DFT results

A B_C center (site 4 of 8) in Ta4MoSi3C8 [P3m1] (1 in 24) was studied in HSE12s, where its density of states within about 0.4 eV of the Fermi energy equals 0.329 states/eV per atom. CoNi5Cu10 [Cmmm] was studied in r²SCAN, where its density of states within about 0.4 eV of the Fermi energy equals 0.861 states/eV per atom, its spin polarization near EF equals -34.63 %, its largest local magnetic moment (spin contribution) equals 1.987 μ_B and its E_mix (ref. Ni3Cu5 and Co3Cu5, both Fmmm) equals 7.673 meV atom⁻¹. Within GGA-PBEsol, Ti5C2N3 [Immm] is found to have a density of states within about 0.4 eV of the Fermi energy of 0.339 states/eV per atom, a Voigt–Reuss–Hill shear modulus of 209.6 GPa, a Young's modulus E in the Hill approximation of 505.9 GPa, a VRH Poisson's ratio of 0.207, a vL (polycrystal) of 10.32 km s⁻¹ and a shear sound speed (polycrystalline) of 6.275 km s⁻¹. In the lab, Ti5C2N3 (alloy, Fm-3m) shows a Young's modulus of 459 GPa (298 K, sound velocity) and a Poisson's ratio of 0.212 (298 K, sound velocity). In the lab, TiC0.40N0.60 (alloy, Fm-3m) shows a shear modulus of 199 GPa (296 K, surface Brillouin scattering). Within GGA-PBEsol, HfTiV2O8 [Imm2] is found to have a density of states within about 0.4 eV of the Fermi energy of 0.319 states/eV per atom, a spin polarization near EF of 87.29 % and a largest local magnetic moment (spin contribution) of 0.903 μ_B. Within r²SCAN+D3(BJ), a P_Se center (site 3 of 4) in TaMo3S4Se4 [P1] (1 in 8) is found to have a density of states within about 0.4 eV of the Fermi energy of 0.368 states/eV per atom. A Zn_Al center (next to 8 Al, 4 Co, 1 Cu and 1 Ru) in RuCo3CuAl3 [P4mm] (1 in 12) was studied in HSE, where its density of states within about 0.4 eV of the Fermi energy equals 0.310 states/eV per atom, its spin polarization near EF equals -20.67 %, its total spin magnetic moment of the cell equals 19.69 μ_B and its largest local magnetic moment (spin contribution) equals 2.175 μ_B. Within r²SCAN, an In_Ga center in Mn3Ga [P21/m] (1 in 8) (remark: doubtful: the cell isn't fully relaxed) is found to have a density of states within about 0.4 eV of the Fermi energy of 0.714 states/eV per atom, a total spin magnetic moment of the cell of 0.071 μ_B and a largest local magnetic moment (spin contribution) of 3.887 μ_B. A Zn_Pt (q = 0) center (12-fold site) in Pt7ZnSi2 [I4/mmm] (30-atom cell) was studied in HSE12, where its density of states within about 0.4 eV of the Fermi energy equals 0.241 states/eV per atom. Within mBEEF, a neutral Ti vacancy in TiVSi4 [C2/m] (36-atom cell) is found to have a density of states within about 0.4 eV of the Fermi energy of 0.351 states/eV per atom. TiRu2NiAl2 [P4mm] was studied in BEEF-vdW, where its density of states within about 0.4 eV of the Fermi energy equals 0.436 states/eV per atom. Within LDA, a Bi_Sn center (site 3 of 3) in Ru5Sn7 [I4mm] (4.76% Bi) (remark: doubtful: the average over energy may be far from the value at the Fermi level itself, and can even change the other way) is found to have a density of states within about 0.4 eV of the Fermi energy of 0.733 states/eV per atom. A Mn_Mo center (next to 8 Mo) in NbMo3 [Fm-3m] (8.33% Mn) was studied in r²SCAN (remark: doubtful), where its density of states within about 0.4 eV of the Fermi energy equals 0.496 states/eV per atom. A Zr_Sc center (6-fold site) in Sc2CoSiGe [C2/m] (1 in 12) was studied in rev-vdW-DF2, where its density of states within about 0.4 eV of the Fermi energy equals 0.662 states/eV per atom. A neutral Cu vacancy in Rh4CuZn3 [I4/mmm] (32-atom cell) was studied in GGA-PBEsol, where its density of states within about 0.4 eV of the Fermi energy equals 1.148 states/eV per atom. Sc4TiAl3 [P4/mmm] was studied in GGA-PBEsol, where its density of states within about 0.4 eV of the Fermi energy equals 0.783 states/eV per atom, its spin polarization near EF equals 7.92 % and its largest local magnetic moment (spin contribution) equals 1.653 μ_B. Zr2Ag3 [I4/mmm] was studied in r²SCAN+D3(BJ), where its density of states within about 0.4 eV of the Fermi energy equals 0.444 states/eV per atom. Within HSE, a Mg_In (q = 0) center (next to 1 Al, 4 In and 7 Mg) in Mg5In6Al [Immm] (36-atom cell) is found to have a density of states within about 0.4 eV of the Fermi energy of 0.355 states/eV per atom. Within optB88-vdW, a Sn_Sb center in CoNi2Sb [P4/mmm] (25% Sn) is found to have a density of states within about 0.4 eV of the Fermi energy of 0.999 states/eV per atom. Within r²SCAN+D3(BJ), a Sb_W center in TaWS2Se2 [P3m1] (1 in 4) is found to have a density of states within about 0.4 eV of the Fermi energy of 0.418 states/eV per atom. Within LDA, a Sn_Ge center in ScNi9Ge2 [P4/mmm] (1 in 8) is found to have a density of states within about 0.4 eV of the Fermi energy of 0.823 states/eV per atom. Within HISS, CaMgZn2Al [I-4m2] is found to have a density of states within about 0.4 eV of the Fermi energy of 0.390 states/eV per atom. Within GGA-PBEsol, a V_Pt (q = 0) center (next to 4 Ni and 8 Pt) in FePt2Ni [P4mm] (32-atom cell) is found to have a density of states within about 0.4 eV of the Fermi energy of 1.146 states/eV per atom, a spin polarization near EF of -28.08 %, a total spin magnetic moment of the cell of 31.54 μ_B and a largest local magnetic moment (spin contribution) of 2.935 μ_B. Within r²SCAN, Ga substituting for Ge (site 3 of 3) in Co7NiSiGe3 [Pm] (1 in 6) is found to have a density of states within about 0.4 eV of the Fermi energy of 0.723 states/eV per atom, a spin polarization near EF of -40.79 %, a total spin magnetic moment of the cell of 11.78 μ_B and a largest local magnetic moment (spin contribution) of 1.154 μ_B. Within HSE06+D3(BJ), a V_S (q = 0) center (site 3 of 3) in Mo3ReS6Te2 [Pmm2] (24-atom cell) is found to have a density of states within about 0.4 eV of the Fermi energy of 0.270 states/eV per atom.